formula, symmetry, system, method, remark, atomic volume [Å^3/atom], experiment
spinel cadmium gallate, -, -, r2SCAN+D3(BJ), -, 11, -
CsClF6, R-3m, +1% uniaxial deformation along [11-20], DFT-LDA, -, 16, -
Al2AsSb, P-4m2, -, SCAN, -, 26, -
TaRh2Ga, P4/mmm, -, SOGGA, -, 14, -
Lu2C3N6, R-3c, -, r2SCAN meta-GGA, -, 15, "volume 15.13 Å³/atom (293 K, diffraction)"
MgGeP2O8, C2/m, +1% uniaxial strain along [001], r2SCAN-L, -, 11, -
anti-CdI2-type Ti2O, P-3m1, +1% uniaxial strain along [1-100], HSE06 hybrid DFT, -, 12, -
Sc2AuIn, P4/mmm, under 1 GPa, r2SCAN meta-GGA, -, 21, -
B2 VRu, Pm-3m, +3% uniaxial deformation along [111], PET-OMAD-S (machine-learned potential), -, 13, unstrained VRu (Pm-3m): volume 13.37 Å³/atom (diffraction)
NiAs-type titanium arsenide, -, -, rev-vdW-DF2, -, 18, -
Zn4InGaO7, P63/mmc, (0001) in-plane biaxial strain of -2.4%, MACE-MPA-0 (machine-learned potential), -, 12, -
LuCuO2, P63/mmc, -, optB88-vdW+U, -, 15, -
AuIn2, Fm-3m, -0.8% uniaxial strain along [111], DFT (PBEsol), -, 23, unstrained AuIn2 (Fm-3m): volume 22.91 Å³/atom (diffraction)
RuGe2, C2/m, +0.5% uniaxial strain along [100], r2SCAN meta-GGA, -, 16, -
Zr3Au3Cu2, P-62m, -, HSEsol, -, 18, -
T′-La2CuO4, I4/mmm, -0.75% biaxial strain in the (100) plane, DFT (PBEsol), -, 14, unstrained La2CuO4 (Cmce): volume 13.63 Å³/atom (diffraction)
Ba2ScRuO6, Fm-3m, -, DFT (PBEsol), not the ground state, 13, -
Ti4B2PSe, P-6m2, -, r2SCAN meta-GGA, -, 14, -
In2GaP3, Cmc21, -, PET-MAD-S 1.6 (machine-learned potential), -, 24, -
CeFeGe3, I4mm, -1% uniaxial strain along [001], rSCAN, -, 18, -
MgZrF6, C2/m, -, r2SCAN meta-GGA, doubtful: the cell's symmetry or starting geometry may have kept it from a lower structure, 16, -
hexagonal zirconium monoxide, -, -, r2SCAN meta-GGA, -, 13, ZrO (Fm-3m): volume 12.33 Å³/atom (diffraction)
SrMo2Si2C, P4/mmm, -, MACE-MPA-0 (machine-learned potential), -, 17, -
InGa4As2Sb3, R3m, -0.75% uniaxial deformation along [0001], r2SCAN meta-GGA, -, 27, -